Calculated properties

compound, space group, case, method, calculated smallest direct gap [eV], observed
trigonal ordered W0.5Mo0.5S0.5Te1.5, "P3m1, trigonal", -, revTPSS, 0.775, -
CsRbPtCl6, F-43m, at 8 GPa, GW (G0W0@PBE), 3.217, -
cubic diamond (C), -, "uniaxially strained by -3% along [001], zero transverse strain", GW (G0W0@PBEsol), 6.844, unstrained C (Fd-3m): smallest direct gap 7.3 eV (ultraviolet reflectance with Kramers-Kronig analysis)
TaO2F, P42/mmc, "+3% biaxial strain in the (001) plane, other dimensions held", HSE06@PBE, 4.152, "unstrained TaO2F (perovskite-type with empty A site, Pm-3m): band gap 4.1 eV (powder, diffuse reflectance)"
trigonal Al1 Ga2 N3, "P-3m1, trigonal", at p = 8 GPa, HSE06@PBE, 3.964, "Al1 Ga2 N3 (alloy, P63mc): band gap 4.09 eV (film, photoluminescence peak)"
tetragonal O6 Pb1 Sr2 Zr1, "P4/mmm, tetragonal", keeping the Sr2TiPbO6 lattice, LDA, 1.955, -
orthorhombic H1 In1 O2, "Pmn2_1, orthorhombic", -, optB86b-vdW, 1.969, "optical gap 3.7 eV (at an unstated temperature, by diffuse reflectance, on a powder)"
orthorhombic O5 Sb1 Ta1, "Pmmm, orthorhombic", -, HSE06, 2.788, -
wurtzite ZnTe, "P6_3mc, hexagonal", -, HSEsol, 1.863, "ZnTe (P63mc): band gap 2.3 eV (nanostructure, micro-photoluminescence of single nanowires at room temperature)"
Ruddlesden-Popper Sr2TiO4, I4/mmm, at 15 GPa, HSE06, 3.685, -
α-GaPO4, "P3_121, trigonal", -1.5% strain applied along the [11-20] axis, HSE06@PBE, 6.447, unstrained GaPO4 (P3121): band gap 7.1 eV
Ge4SSe2Te, Pm, +4.5% uniaxial strain along [010], GW (G0W0@PBE), 0.745, -
rock-salt NaCl, Fm-3m, -, PBE, 5.003, band gap 8.81 eV
MgHgS2, R3m, -2.4% uniaxial strain along [11-20], GW (G0W0@PBEsol), 1.507, -
In1 Se1, -, "two-dimensional crystal, both in-plane lattice constants changed by -0.75%", HSE06@PBE, 2.628, -
trigonal Al2 Ga1 N3, "P3m1, trigonal", -, LDA, 2.794, "Al2 Ga1 N3 (alloy, P63mc): band gap 4.87 eV (film, optical transmittance and reflectance)"
TiSi5N8, I-4, at 3 GPa, GFN1-xTB (tight binding), 1.384, -
cubic ordered Cd0.5Zn0.5Ga2O4, "F-43m, cubic", -, PBE0, 4.459, -
CaFe2O4-type CaCo2O4, -, -, r²SCAN, 1.224, -
tetragonal La1 Lu1 Mg1 O4, "I4mm, tetragonal", at p = 9 GPa, PBEsol, 2.846, -
rhombohedral KNbO3, "R3m, rhombohedral", -, HSE06, 4.661, -
trigonal Ga2 In1 N3, "P-3m1, trigonal", -, HSE06, 2.608, -
cubic Br6 P1 Tl3, "Fm-3m, cubic", at p = 0.5 GPa, PBE, 0.528, -
SnSi2O6, C222, +1.5% biaxial strain in the (100) plane, HSE06@PBE, 4.849, -